Computed values

DFT-r2SCAN run on Au₇K₄Ge₂ (space group R3̄m, no. 166) finished: volume = 26.4 A^3/atom [measured: volume = 25.47 Å³/atom (diffraction)]
DFT-r2SCAN run on InRh₆Ti₅ (space group P2/m, no. 10) finished: volume = 15.0 A^3/atom
DFT-r2SCAN run on U₂ThCe₃N₆ (space group C2/m, no. 12) finished: volume = 16.0 A^3/atom
r2SCAN+rVV10 run on YLa₃Te₆ (space group P2₁/c, no. 14) finished: volume = 35.8 A^3/atom
DFT-r2SCAN run on Au₅HfSc₄ (space group P4/mmm, no. 123) finished: volume = 19.4 A^3/atom
r2SCAN+rVV10 run on Sn₃AgCl₇ (space group P2₁, no. 4) finished: volume = 28.2 A^3/atom
r2SCAN+rVV10 run on Nb₃MnTe₆ (space group P6₃22, no. 182) finished: volume = 25.3 A^3/atom
DFT-r2SCAN run on VCoSb (space group F-43m) finished: volume = 16.4 A^3/atom